DFT results

TiIrCoCu in F-43m / DFT-LDA / enthalpy of formation: -0.30 eV atom⁻¹
EuMnAlIn2 in P4/mmm / DFT (PBEsol) / enthalpy of formation: -0.12 eV atom⁻¹
C4H8N10O8 in P-1 / HSE06+D3(BJ) / enthalpy of formation: -0.10 eV atom⁻¹
GeP in Cmc21 / r²SCAN+D3(BJ) / enthalpy of formation: -0.01 eV atom⁻¹; vs experimental value: GeP (C2/m): formation enthalpy -21 kJ/mol (298.15 K)
rubidium tetrachloroaurate (RbAuCl4) in P21/c / DFT (r2SCAN) / enthalpy of formation: -1.12 eV atom⁻¹; vs experimental value: RbAuCl4 (C2/c): formation enthalpy -614 kJ/mol (isoperibol solution calorimetry)
CoNi7 in Fm-3m / r²SCAN+rVV10 / enthalpy of formation: 0.00 eV atom⁻¹
Zr4IrZn3 in Pmmm / DFT (r2SCAN) (remark: doubtful: it relaxed to a cell whose proportions differ from the given one's by over 8%) / enthalpy of formation: -0.47 eV atom⁻¹
AlB5N5P in P-6m2 / rev-vdW-DF2 / enthalpy of formation: 0.94 eV atom⁻¹